DFT results

Formula  Symmetry  System  Functional  Remark  Result  experiment
Ca2Cr3O8  C2/m  neutral vacant calcium site, 26 atoms/cell  DFT-r2SCAN  -  degree of spin polarisation around EF 100 %; M_tot per cell 10 μB; largest on-site spin moment 1.867 μB  -
Co2PdNi  P3m1  -  LAK  -  degree of spin polarisation around EF -65.26 %; largest on-site spin moment 2.130 μB  -
Sc4Rh2CoPd  R-3m  neutral cobalt on the palladium site, 32 atoms/cell  HISS  -  degree of spin polarisation around EF 47.46 %; largest on-site spin moment 1.733 μB  -
EuPtGe3 (100)  I4mm  slab thickness = 8.9 Å  DFT-PBEsol  -  degree of spin polarisation around EF 73.45 %; largest on-site spin moment 6.776 μB  -
Cs4RuO4  -  (010) surface slab, roughly 13 angstroms thick, using the ordered phase's crystallographic axes, outermost oxygen atoms replaced by sulfur  DFT-PBEsol  doubtful  degree of spin polarisation around EF 12.92 %  -
Ti6Ga2C  Fm-3m  aluminum substituting for gallium, substituted fraction x = 1/8  DFT-PBEsol  doubtful: the average over energy may be far from the value at the Fermi level itself, and can even change the other way  degree of spin polarisation around EF -3.22 %  -
CoNi2Cu5 (11-20)  R3m  slab thickness = 3.7 Å  r2SCAN+rVV10  -  degree of spin polarisation around EF -46.77 %; largest on-site spin moment 2.099 μB  -
TaMn2B4  Immm  -  DFT-PBEsol  doubtful: the average over energy may be far from the value at the Fermi level itself, and can even change the other way  degree of spin polarisation around EF -5.75 %  -
TiNiAl6 (010)  C2/m  slab thickness = 3.9 Å  DFT (LDA)  doubtful: the smearing may have much effect on the result  degree of spin polarisation around EF 10.98 %; largest on-site spin moment 0.453 μB  -
vanadium(III) fluoride  Pm-3m  neutral interstitial fluorine, 32 atoms/cell  DFT-r2SCAN  -  degree of spin polarisation around EF 96.38 %; M_tot per cell 15 μB; largest on-site spin moment 1.592 μB  -
HoTl3 (111)  Pm-3m  slab thickness = 8.1 Å  DFT-PBEsol  doubtful  degree of spin polarisation around EF -67.42 %  -
ZrVSnSe6  Cm  isolated sheet, 2-layer  DFT (LDA)  doubtful  degree of spin polarisation around EF 52.87 %  -
HfNb2TiO8  C2  -  DFT-r2SCAN  doubtful  degree of spin polarisation around EF 47.64 %  -
Cu3Nb2O8  P-1  -  DFT-PBEsol  not the ground state; doubtful: the moment doesn't fit the electron count, so bands are partly filled on this k-mesh  degree of spin polarisation around EF -8.53 %; largest on-site spin moment 0.541 μB  ordered moment 0.69 μB (triclinic, polar helicoidal magnetic phase, powder, for Cu, 1.6 K)
Co5Ga4Al (101)  P4/mmm  slab thickness = 11.1 Å  DFT-PBEsol  doubtful  degree of spin polarisation around EF -9.33 %  -
NiAgCu2 (11-20)  R3m  slab thickness = 5.3 Å  DFT-HSE06  doubtful  degree of spin polarisation around EF -1.61 %  -
NiAs-type AlAs  P63/mmc  V substituting for Al, 1 in 36  DFT-r2SCAN  -  degree of spin polarisation around EF 13.64 %; M_tot per cell 2.11 μB; largest on-site spin moment 2.140 μB  -
YZrCo2  P4/mmm  (110) surface, 4.5 Å film  HSE12s  -  degree of spin polarisation around EF -50.20 %; largest on-site spin moment 1.800 μB  -
MnGa12 (001)  Im-3  slab thickness = 7.5 Å  DFT-PBEsol  -  degree of spin polarisation around EF -2.83 %; largest on-site spin moment 2.679 μB  -
Hf2TiCrN4 (100)  I-4m2  slab thickness = 6.6 Å  DFT-r2SCAN  doubtful  degree of spin polarisation around EF -21.71 %  -
Heusler FeCo2Ge  Fm-3m  -  r2SCAN+rVV10  doubtful  degree of spin polarisation around EF 18.37 %  -
MnFeBr4  R-3m  neutral vacant bromine site (next to 3 Fe), 24 atoms/cell  r2SCAN+rVV10  -  degree of spin polarisation around EF -100 %; M_tot per cell 35 μB; largest on-site spin moment 4.593 μB  -
Sc3Co2Pd (110)  P4/mmm  slab thickness = 6.7 Å  DFT-PBEsol  -  degree of spin polarisation around EF 0.21 %; largest on-site spin moment 0.112 μB  -
AgCu3V4O12  Im-3  neutral O vacancy, 40-atom cell  DFT-r2SCAN  -  degree of spin polarisation around EF 93.45 %; M_tot per cell 2 μB; largest on-site spin moment 0.771 μB  -
TaNb2MoCo12  I4mm  neutral Nb vacancy (site 2 of 2), 32-atom cell  DFT-r2SCAN  -  degree of spin polarisation around EF -63.06 %; M_tot per cell 17.64 μB; largest on-site spin moment 1.327 μB  -
Ce2GeCl2  P-3m1  -  rev-vdW-DF2  -  degree of spin polarisation around EF 76.52 %; largest on-site spin moment 0.843 μB  -
Cs2NaVI6  P-3m1  neutral Cs interstitial, 30-atom cell  r2SCAN+D3(BJ)-ATM  -  degree of spin polarisation around EF 99.35 %; M_tot per cell 7 μB; largest on-site spin moment 2.348 μB  -
fcc Ir  Fm-3m  Co substituting for Ir, 3.7% Co  optB88-vdW  -  degree of spin polarisation around EF 0.86 %  -
Hf3ZrFe4 (110)  P4/mmm  slab thickness = 4.4 Å  DFT-HSE06  -  degree of spin polarisation around EF -23.21 %; largest on-site spin moment 2.788 μB  -
Ti4CrCN4  C2/m  neutral vacant titanium site (next to 2 C and 4 N), 30 atoms/cell  r2SCAN+rVV10  not the ground state  degree of spin polarisation around EF -3.20 %; M_tot per cell 6.575 μB; largest on-site spin moment 2.362 μB  -
full-Heusler CrCo2Ga  -  -  DFT-r2SCAN  -  degree of spin polarisation around EF 57.10 %; largest on-site spin moment 1.699 μB  -
VMo2S4  P-1  chromium substituting for molybdenum, substituted fraction x = 1/8  DFT-r2SCAN  doubtful: the cells may be in different spin or electronic states, so their differences needn't come from the stated change  degree of spin polarisation around EF 4.92 %; M_tot per cell 0.164 μB  -